Computed values

r²SCAN predicts that quartz (SiO2) (P3_221, no. 154) (temperature: 300) has a maximum directional lattice thermal conductivity at room temperature from the Boltzmann transport equation with r2SCAN of 8.88 W/(m K), a worst-direction phonon thermal conductivity k_ph at room temperature (Boltzmann transport, r2SCAN) of 4.82 W/(m K), a ratio of maximum to minimum directional lattice thermal conductivity at room temperature from the Boltzmann transport equation with the r2SCAN functional of 1.84, an isotopically pure average lattice thermal conductivity at room temperature (r2SCAN, BTE) of 6.20 W/(m K), a r2SCAN average phonon linewidth-to-frequency ratio at room temperature of 1.8 % and a ratio of coherence conductivity κ_c to total lattice thermal conductivity κ_L at room temperature (BTE with the r2SCAN functional) of 6 %.

r2SCAN+rVV10 gives Sc5Ru3 (P6_3/mcm, no. 193) a volume per atom of 19 Å3/atom.

r²SCAN gives Na3Ba2N (P-3m1, no. 164) a D_calc of 2.66 g/cc, a formation energy ΔE_cp relative to the most competing phases of 5 meV atom⁻¹, a cohesive energy of the solid of 2.31 eV atom⁻¹ and an electronic density of states at the Fermi level N(E_F) of 0.50 per eV per atom.

r2SCAN, quasi-harmonic to first order predicts that RbSn2(PO4)3 (R-3) has a r²SCAN orientation-averaged coefficient of linear thermal expansion at room temperature of 7.0 10⁻⁶/K, a r2SCAN average linear TEC in the range 300–1000 K of 8.6 10⁻⁶/K, an average Grüneisen parameter at room temperature (r2SCAN) of 0.62, a r2SCAN thermal pressure coefficient at room temperature of 1.26 MPa/K, an axial thermal expansivity along a at room temperature from r²SCAN of 9.5 10⁻⁶/K and an α_b (300 K, r2SCAN) of 9.5 10⁻⁶/K.

r²SCAN predicts that Hf4ZrS3 (P-6m2, no. 187) has a net magnetization of 0.0 μB per atom.

PET-MAD, harmonic (on a structure that the potential relaxed and DFT didn't) gives ordered Na0.5Li0.5I (Pmn2_1, no. 31) a wavenumber of the lowest-lying q = 0 optical phonon computed with an ML potential (negative for an unstable mode) of 18 cm⁻¹, a highest zone-centre mode wavenumber from an ML force field neglecting LO/TO splitting of 282 cm⁻¹, a lowest phonon frequency at cell-doubling wavevectors from a machine-learning potential (negative if imaginary) of 11 cm⁻¹, a wavenumber of the largest imaginary mode from a machine-learned force field (written as negative, 0 if absent) of 0 cm⁻¹, a phonon ω_max (MLIP) of 301 cm⁻¹ and a first moment of the normalised phonon DOS from a machine-learned potential of 120 cm⁻¹.

PBEsol gives Ca4LaN3 (R-3m, no. 166) an electrical resistivity at 300 K of 18 micro-ohm cm.

r2SCAN, for the best-conducting or the mean polarisation predicts that Nb2In7C (R-3m, no. 166) has an energy ħω_pl of the lowest plasma resonance (highest-conductivity or mean polarisation) of 12.98 eV.

r²SCAN gives Th2COCl2 (P-4m2) a formation enthalpy of -2.4 eV atom⁻¹.

r²SCAN predicts that RbNaBaH4 (I4mm, no. 107) has a formation enthalpy of -0.4 eV atom⁻¹.

PBEsol, Reuss's bound at 300 K predicts that La3Po4 (I-43d, no. 220) has a PBEsol Reuss bulk modulus K_R at room temperature of 49.1 GPa.

r2SCAN+rVV10 gives CuAt (F-43m) a volume per atom of 30 Å3/atom.

r²SCAN gives Mg3Pd4As4 (P-43m, no. 215) a volume per atom of 19 Å3/atom.

HSE06 predicts that LiCeNS (P4/nmm) has a calculated E_g of 2.4 eV.

r²SCAN gives RbSrBiO3 (P63) a volume per atom of 20 Å3/atom.

r2SCAN+U gives K2NaVF6 (Fm-3m, no. 225) a volume per atom of 14 Å3/atom.

PBE gives MgPt2Al2 (P-3m1, no. 164) (wavelength: 633, thickness: 10) a metric chroma (C*) of 10, a solar absorption efficiency of a flat surface of 40 %, a luminous transmittance in daylight (10 nm film) of 33 %, a bandwidth of hyperbolic dispersion of 0.00 eV and a polarization-dependent reflectance difference (633 nm) of 6 points.

r²SCAN gives TlAuS2 (I-42d, no. 122) a D_calc of 7.56 g/cc, a formation energy ΔE_cp relative to the most competing phases of 193 meV atom⁻¹ and an electronic density of states at the Fermi level N(E_F) of 0.03 per eV per atom.

r2SCAN+rVV10, at 0 K, by one route predicts that Ge2P2S6 (C2/m, no. 12) has a spontaneous polarization of 0.0 μC/cm².

r²SCAN gives NaBeH3 (Pm-3m) a volume per atom of 7 Å3/atom.

r2SCAN, of the electrons alone, at long wavelengths predicts that GaTeI (P2_1/c, no. 14) has a birefringence of 0.461 and an optical index n of 2.533.

r²SCAN predicts that LaVFeB6 (Imm2, no. 44) has a formation enthalpy of -0.5 eV atom⁻¹.

r²SCAN predicts that GeOsS (Pmn2_1, no. 31) has a D_calc of 10.16 g/cc, a formation energy ΔE_cp relative to the most competing phases of -34 meV atom⁻¹ and a cohesive energy of the solid of 5.30 eV atom⁻¹.

r2SCAN, of the electrons alone, at long wavelengths gives Li2Ge2O5 (Ccc2, no. 37) an optical index n of 1.655 and a birefringence of 0.027.

r2SCAN, of the electrons alone, at long wavelengths predicts that CdAs2 (I4_122, no. 98) has a birefringence of 0.322 and an optical index n of 3.530. Experiment gives CdAs2 (I4122) a size of the birefringence of 0.36 (at 1300 nm, optically positive, infrared dispersion of the refractive indices).

r2SCAN+rVV10, averaged at 300 K predicts that CaAl2Si2-type BaCd2As2 (P-3m1, no. 164) has an average effective mass of holes of 0.36 mₑ.

PET-OMAD, anharmonic (SCPH), static frequency at 300 K, on a structure that the potential relaxed and DFT didn't predicts that C14 Laves phase ScTc2 (P6_3/mmc, no. 194) (temperature: 300) has a static frequency of the lowest Γ-point optical phonon at room temperature from SCPH with a machine-learned potential of 97 cm⁻¹.

r2SCAN+rVV10 predicts that CsNb2ReSe6 (P-6, no. 174) has a D_calc of 5.89 g/cc and a cohesive energy of the solid of 4.89 eV atom⁻¹.

r²SCAN predicts that ScIr3B2 (P6/mmm, no. 191) (remark: the magnetic order is undecided) has a maximum local moment m_max of 0.25 Bohr magnetons, a saturation magnetisation μ_0M_s of 0.00 T, a magnitude of the spin polarisation of the Fermi-level density of states of 0.0 % and an energy change from FM to the most stable non-FM ordering of -1 meV per magnetic atom.

r2SCAN+rVV10 gives RaSrNH (R-3m, no. 166) a net magnetization of 0.0 μB per atom.

r²SCAN gives MoOs2Zn (Fm-3m, no. 225) a net magnetization of 0.0 μB per atom.

r²SCAN predicts that CN (Pnnm, no. 58) has a net magnetization of 0.0 μB per atom.